Simulation summary

Calculations on Ir4Sc2Mg2B (I4/mmm, tetragonal) with HSE06 yield a volume per atom of 15.1 Å³/atom.
With r2SCAN, we obtain for double perovskite WCa3O6 a volume per atom of 12.8 Å³/atom. Measurements on it find a volume of 12.91 Å³/atom (diffraction).